DFT results

Q: What does DFT-PBE give for Si at the C position (Si_C) in rhombohedral ScTaC₂ (No. 166) (1 out of 14)?
A: The electronic DOS in a window of about ±0.4 eV centered on the Fermi energy is 0.194 states/eV per atom.

Task: estimate the DFT-r2SCAN result for S at the B position (S_B) in monoclinic Th₃B₂C₃ (No. 10) (1 out of 8).
Answer: electronic DOS in a window of about ±0.4 eV centered on the Fermi energy 0.288 states/eV per atom

Task: estimate the DFT-PBEsol result for zinc-blende ZnTe (110) (slab thickness = 13.1 Å).
Answer: E_vac − E_VBM 5.19 eV
Experimentally, it has an ionisation energy of 5.76 eV ((110) face).

Task: estimate the DFT (LDA) result for Pb substituting for Al in YAl2 (Fd-3m) (1 in 16).
Answer: electronic DOS in a window of about ±0.4 eV centered on the Fermi energy 0.477 states/eV per atom

Task: estimate the DFT-PBEsol result for the (100) surface of SrCaH4 (Pmn21) (9.3 Å film).
Answer: computed minimum direct energy gap 3.236 eV

Q: What does DFT-PBEsol give for tetragonal AlGaP₂ (No. 115)?
A: The density ρ is 3.246 g/cm3, the average nearest-neighbor distance ⟨d_NN⟩ is 2.361 Å, the average bond length from Al to its 4 closest atoms is 2.363 Å and the average bond length from Ga to its 4 closest atoms is 2.361 Å.

Q: What does DFT (LDA) give for a sheet of rhombohedral PbZnSeTe (No. 160) (thickness of 2 layers) (remark: doubtful)?
A: The E_vac − E_CBM is 4.69 eV.

Task: estimate the PET-OMat-S (machine-learned potential) result for bcc Ta (001) (slab thickness = 6.6 Å).
Answer: surface energy γ 2.60 J/m2
In the lab, Ta (bcc, Im-3m) shows a mean surface energy of 2.8 J/m².